orthorhombic CsBC$_5$ in Amm2, #38 by r2SCAN → atomic volume 14.4 Å3/atom
KAgBr2 in P4/mmm by r2SCAN → atomic volume 29.4 Å3/atom
BaGa2As2O7 in R-3 by r²SCAN+rVV10 → atomic volume 17.1 Å3/atom
rhombohedral Cs$_2$TiAs$_2$O$_6$ in R$\bar{3}$m, #166 by HSE06 → atomic volume 17.8 Å3/atom
Ag3ScF12 in R-3 by r²SCAN+rVV10 → atomic volume 13.6 Å3/atom
AuCrS₄ in P2/m by HSE06 → atomic volume 19.6 Å3/atom
monoclinic TiNb$_3$CuGe in C2, #5 by r2SCAN → atomic volume 16.3 Å3/atom
trigonal Cd(OCN)$_2$ in P$\bar{3}$m1, #164 by rev-vdW-DF2 → atomic volume 15.0 Å3/atom
tetragonal PbPdF$_4$ in I4/mcm, #140 by r2SCAN → atomic volume 15.6 Å3/atom
YTeCl in P21/m by r²SCAN+D4 → atomic volume 35.0 Å3/atom
tetragonal ordered Ba$_{0.5}$Sr$_{0.5}$Cu$_2$As$_2$ in P4mm, #99 by r2SCAN → atomic volume 19.2 Å3/atom
monoclinic CsZrBrCl$_6$ in C2/m, #12 by r²SCAN+rVV10 → atomic volume 31.4 Å3/atom
CaThF6 in P321 by HSE06 → atomic volume 13.3 Å3/atom
rhombohedral YHBr in R$\bar{3}$m, #166 by PBE → atomic volume 22.6 Å3/atom
orthorhombic Na$_2$BaUOS$_4$ in Imm2, #44 by r2SCAN → atomic volume 25.4 Å3/atom
tetragonal CaAg$_2$SnPo$_4$ in I$\bar{4}$2m, #121 by r²SCAN+rVV10 → atomic volume 38.3 Å3/atom
SiBr3 in R-3 by optB86b-vdW → atomic volume 33.1 Å3/atom; vs expt.: SiBr3 (C2/m): volume 33.76 Å³/atom (173 K, diffraction)
orthorhombic La$_3$Sb in Cmcm, #63 by r2SCAN → atomic volume 35.2 Å3/atom
rhombohedral Bi$_4$Te$_2$S in R$\bar{3}$m, #166 by r²SCAN+rVV10 → atomic volume 32.7 Å3/atom
AlVO4 in F-43m by PBE0 → atomic volume 20.7 Å3/atom
orthorhombic Cs$_2$BiBr$_5$ in Pnma, #62 by r²SCAN+rVV10 → atomic volume 37.0 Å3/atom
monoclinic calcium diantimonide in P2$_1$/m, #11 by r²SCAN+rVV10 → atomic volume 28.7 Å3/atom
rhombohedral CsTaI$_6$ in R$\bar{3}$, #148 by r2SCAN → atomic volume 43.9 Å3/atom
monoclinic CsSbO$_2$ in C2/c, #15 by r2SCAN → atomic volume 24.2 Å3/atom